DFT results

DFT (PBE) gives Ba2YNbO6 (Fm-3m) (+1.5% uniaxial strain along [111], other dimensions held) (remark: without LO-TO splitting) a maximum zone-center phonon frequency (no LO-TO splitting) of 760 cm^-1. When unstrained Ba2YNbO6 (Fm-3m) is measured, the highest zone-centre phonon is 806 cm⁻¹ (powder, Raman). DFT (PBEsol) gives theta-Al$_{2}$Cu a D(E) averaged from about 0.2 eV below to about 0.2 eV above E$_{F}$ of 0.339 states/eV per atom, an isotropically averaged Drude plasma energy of 8.802 eV, an unscreened plasma energy in the basal plane of 8.644 eV, a ħω_p,c of 9.110 eV, a mean ρ$_{0}$ × λ over crystal directions of 7.477 10⁻¹⁶ Ω m² and a basal-plane ρλ of 7.898 10⁻¹⁶ Ω m². rSCAN gives V$_{2}$InC (#194) (uniaxially strained by +3% along [1$\bar{1}$00]) a D(E) averaged from about 0.2 eV below to about 0.2 eV above E$_{F}$ of 0.676 states/eV per atom. HSE06@PBE gives a sheet of InSe an E$_{vac}$ − E$_{CBM}$ of 4.37 eV. DFT (PBE) predicts that BaFe$_{2}$PBi (#107) (remark: doubtful: it includes the strain energy of another functional's geometry) has an E$_{form}$ of -0.30 eV atom⁻¹. PET-MAD-S 1.6 (machine-learned potential) gives GaAl$_{2}$NSb$_{2}$ (#156) a lowest zone-center optical phonon frequency (negative if imaginary) of 32.59 cm^-1. EAM (force field) predicts that hcp Fe (#194) (uniaxial [11$\bar{2}$0] strain of +3%, laterally clamped) (remark: without LO-TO splitting) has a maximum zone-center phonon frequency (no LO-TO splitting) of 251 cm^-1. DFT (PBEsol) gives an atomically thin sheet of ZrS$_{2}$ (in the unit cell of TaS$_{2}$) an average distance from each atom to its closest neighbor of 2.496 angstrom, a thickness between the outermost atoms of 3.183 angstrom and an average Zr-site bond length (6 nearest neighbors) of 2.496 angstrom. EAM (force field) predicts that MgAg$_{2}$ (#71) (remark: doubtful: it relaxed to a cell whose proportions differ from the given one's by over 8%) has a V/N of 18.6 A^3/atom. PBE+D3(BJ) gives Ga$_{8}$N$_{5}$P$_{3}$ (#156) a V/N of 16.4 A^3/atom. DFT (PBE) predicts that Ge2N2O (Cmc21) (+2% biaxial strain in the (100) plane, other dimensions held) (remark: doubtful) has a directional harmonic mean hole mass ⟨1/m$_{h}$*⟩⁻¹ of 3.374 m0 and an E$_{strain}$ of 7.184 meV/atom. MACE-MPA-0 (machine-learned potential) gives Mn$_{2}$ZnCuIn$_{8}$ (#89) (remark: without LO-TO splitting) a maximum zone-center phonon frequency (no LO-TO splitting) of 177 cm^-1. LDA (VWN) predicts that CdS (#187) has a D(E) averaged from about 0.4 eV below to about 0.4 eV above E$_{F}$ of 0.241 states/eV per atom. HSE06@PBE predicts that InOF (#70) has a calculated lowest direct band-gap energy E$_{dir}$ of 2.856 eV. DFT (PBE) predicts that RuNi$_{2}$Ga (#225) has a D(E) averaged from about 0.2 eV below to about 0.2 eV above E$_{F}$ of 1.438 states/eV per atom, a mean Fermi speed of 1.621 10⁵ m/s, a DOS spin polarization near E$_{F}$ of -44.96 % and a largest local spin magnetic moment μ$_{spin}$ of 0.718 μ_B. DFT (PBEsol) predicts that L10 FePd (at a pressure of 10 GPa) (remark: without LO-TO splitting) has a maximum zone-center phonon frequency (no LO-TO splitting) of 277 cm^-1. DFT-LDA gives GeSi2N4 (Cc) (-0.5% uniaxial strain along [010]) a m$_{e}$* of 0.63 m0. r2SCAN meta-GGA predicts that Cd$_{2}$ZnS$_{2}$Se (#119) (under biaxial strain of +1% in the (001) plane) has a V/N of 24.4 A^3/atom. DFT-LDA predicts that CaNb$_{2}$O$_{6}$ (#225) (remark: doubtful) has a directional harmonic mean hole mass ⟨1/m$_{h}$*⟩⁻¹ of 1.474 m0. MACE-MPA-0 (machine-learned potential) gives AgCuAl (#44) (uniaxially strained by +1% along [001]) a V/N of 14.7 A^3/atom. DFT (PBEsol) gives monoclinic InVO$_{4}$ (#12) a shortest interatomic distance involving In of 2.089 angstrom. DFT (PBE) gives ordered In$_{0.75}$Al$_{0.25}$P (#160) a V/N of 25.2 A^3/atom. DFT (PBEsol) predicts that ordered ScGa$_{0.5}$Al$_{0.5}$O$_{3}$ (#8) has a V/N of 10.6 A^3/atom. DFT-LDA predicts that In2NAs (R3m) (-3% biaxial strain in the (0001) plane) has a lowest zone-center optical phonon frequency (negative if imaginary) of 46.32 cm^-1. rVV10 gives ScGe$_{2}$SbTe$_{5}$ (#156) a V/N of 30.5 A^3/atom. PBE+D3(BJ) predicts that LiAsBr$_{4}$ (#12) has a bulk elastic modulus of 17 GPa. DFT-LDA gives Li$_{2}$CrO$_{3}$ (#12) (remark: not the ground state) a volumetric mass density of 4.042 g/cm3, an average distance from each atom to its closest neighbor of 1.915 angstrom, a lattice parameter a of 4.829 angstrom, a unit-cell parameter b of 8.353 angstrom, a cell parameter along the c axis of 4.929 angstrom and a conventional-cell β of 109.8 deg. DFT-LDA gives MgSeO$_{4}$ (#63) (remark: doubtful: it includes the strain energy of another functional's geometry) an E$_{form}$ of -1.69 eV atom⁻¹. Experiment gives MgSeO4 (phase not stated) a formation enthalpy of -968.51 kJ/mol (298 K). DFT (PBEsol) gives ScTi6Nb (P-6m2) a V/N of 17.5 A^3/atom. DFT (PBEsol) predicts that Y$_{2}$Se$_{2}$HI (#25) (under biaxial strain of -1.5% in the (010) plane) (remark: doubtful: the gap is so narrow that the bands may be crossed or inverted) has a calculated band gap of 0.12 eV. SCAN gives GeSi$_{2}$O$_{6}$ (#21) a calculated lowest direct band-gap energy E$_{dir}$ of 5.006 eV. r2SCAN meta-GGA gives ordered Sn$_{0.75}$Ge$_{0.75}$Si$_{1.5}$N$_{4}$ (#1) (under biaxial strain of -1.5% in the (010) plane) a V/N of 12.1 A^3/atom.